DFT results

1. black orthorhombic cesium lead triiodide, (001)-plane biaxial strain: -0.5%: hybrid DFT (HSE06) lattice parameter a 10.74 Å, lattice constant b 4.837 Å, cell length c 18.17 Å, density 5.071 g/cm3, average nearest-neighbor distance 3.336 Å, shortest center-to-vertex distance in the Cs coordination polyhedron 3.951 Å [experiment: CsPbI3 (Pnma): a = 10.434, b = 4.79, c = 17.761 Å (293 K, diffraction, on the paper's own axes)]